{"formula": "KIn(TeO3)2", "sg": "Pnma", "case": "on the r2SCAN structure", "xc": "G0W0 from r²SCAN", "theoretical direct band gap [eV]": 5.04}
{"formula": "PtAs2", "sg": "Pa-3", "case": "on the r2SCAN structure", "xc": "LC-ωPBE", "theoretical direct band gap [eV]": 5.35}
{"formula": "ferroelectric NaNO2", "xc": "B3LYP", "theoretical direct band gap [eV]": 4.94, "measured": "optical gap = 3.14 eV (293 K)"}
{"formula": "SrO2H2", "sg": "Pnma", "xc": "HSE06+D3", "theoretical direct band gap [eV]": 6.25}
{"formula": "wurtzite GaN", "sg": "P63mc", "case": "on the r2SCAN structure", "xc": "B3LYP", "theoretical direct band gap [eV]": 3.61, "measured": "band gap = 3.51 eV (wurtzite, 2 K)"}
{"formula": "stephanite (Ag5SbS4)", "xc": "HSE06", "theoretical direct band gap [eV]": 1.62, "measured": "band gap = 1.6 eV (stephanite)"}
{"formula": "MnGeP2", "sg": "I-42d", "xc": "PBE0", "theoretical direct band gap [eV]": 3.07}
{"formula": "LiH", "sg": "Fm-3m", "case": "on the r2SCAN structure", "xc": "G0W0 from r²SCAN", "theoretical direct band gap [eV]": 5.46}
{"formula": "Mg2Si", "sg": "Fm-3m", "case": "on the r2SCAN structure", "xc": "G0W0 from r²SCAN", "theoretical direct band gap [eV]": 2.67, "measured": "smallest direct gap = 2.17 eV"}
{"formula": "Mn2Al3Si3O14H3", "sg": "P21/m", "xc": "revTPSS", "theoretical direct band gap [eV]": 2.62}
{"formula": "α-W2LuKO8", "xc": "r²SCAN0", "theoretical direct band gap [eV]": 6.28}
{"formula": "Sn2P2Se6", "sg": "P21/c", "case": "on the r2SCAN+rVV10 structure", "xc": "DD-r²SCANH with spin-orbit coupling", "theoretical direct band gap [eV]": 1.95, "measured": "band gap = 1.73 eV (single crystal)"}
{"formula": "c-BN", "xc": "RPBE", "theoretical direct band gap [eV]": 8.78, "measured": "BN (hexagonal (layered), P63/mmc): smallest direct gap = 6.42 eV (film, 300 K, photocurrent excitation spectroscopy)"}
{"formula": "CuHgSe2O6", "sg": "P21/c", "xc": "r2SCAN", "theoretical direct band gap [eV]": 1.72}
{"formula": "Gd2Ba3P4S16", "sg": "Pbcn", "xc": "r²SCAN0", "theoretical direct band gap [eV]": 4.38}
{"formula": "β-NaFeO2-type GaLiSe2", "case": "on the r2SCAN structure", "xc": "G0W0 from r²SCAN, plus r²SCAN's shift by spin-orbit coupling", "theoretical direct band gap [eV]": 3.68, "measured": "band gap = 3.65 eV (single crystal, 298 K)"}
{"formula": "alpha-V2O5", "xc": "BLYP", "remark": "it relaxed far from the starting structure", "theoretical direct band gap [eV]": 2.27, "measured": "smallest direct gap = 2.3 eV (powder, diffuse reflectance)"}
{"formula": "IrAs3", "sg": "Im-3", "xc": "PBE0", "theoretical direct band gap [eV]": 1.41}
{"formula": "Sn2ZnNa2S6", "sg": "Fdd2", "case": "on the r2SCAN+rVV10 structure", "xc": "HSE06 with spin-orbit coupling", "theoretical direct band gap [eV]": 2.82, "measured": "band gap = 2.71 eV (orthorhombic)"}
{"formula": "9R-RuBaO3", "xc": "r²SCANh", "theoretical direct band gap [eV]": 1.29}
{"formula": "CdNa2Ge2S6", "sg": "Cc", "case": "on the r2SCAN structure", "xc": "B3LYP", "theoretical direct band gap [eV]": 3.68}
{"formula": "Nd10OSe14", "sg": "I41/acd", "case": "on the r2SCAN+rVV10 structure", "xc": "HLE17", "remark": "4f levels left out", "theoretical direct band gap [eV]": 1.87}
{"formula": "InKS2", "sg": "C2/c", "case": "on the r2SCAN+rVV10 structure", "xc": "G0W0 from PBE", "theoretical direct band gap [eV]": 3.62}
{"formula": "β-MnS", "sg": "F-43m", "xc": "PBE+U", "theoretical direct band gap [eV]": 2.80}
{"formula": "BeTe", "sg": "F-43m", "case": "on the r2SCAN structure", "xc": "HSE06 with spin-orbit coupling", "theoretical direct band gap [eV]": 4.12, "measured": "smallest direct gap = 4.2 eV"}
{"formula": "rocksalt GdN", "xc": "r²SCAN0", "theoretical direct band gap [eV]": 1.29, "measured": "GdN (Fm-3m): smallest direct gap = 1.62 eV (film, 30 nm, 300 K, optical absorption)"}
{"formula": "Li2Mo2O11Se2", "sg": "Pmn21", "xc": "r²SCAN+rVV10", "theoretical direct band gap [eV]": 2.72}
{"formula": "hexagonal La2O2S", "sg": "P-3m1", "case": "on the r2SCAN structure", "xc": "PBEsol-1/2", "theoretical direct band gap [eV]": 4.93}
{"formula": "PbCsI2Br", "sg": "Pnma", "case": "on the r2SCAN+rVV10 structure", "xc": "G0W0 from PBE", "theoretical direct band gap [eV]": 2.99}
{"formula": "spinel CdCr2S4", "sg": "Fd-3m", "case": "on the r2SCAN structure", "xc": "G0W0 from r²SCAN+U", "theoretical direct band gap [eV]": 2.48}
{"formula": "tetragonal TiPbO3", "case": "on the r2SCAN structure", "xc": "LC-ωPBE", "theoretical direct band gap [eV]": 8.68}
{"formula": "NaInTe2O6", "sg": "Pbca", "xc": "HSE06+D3", "theoretical direct band gap [eV]": 4.38}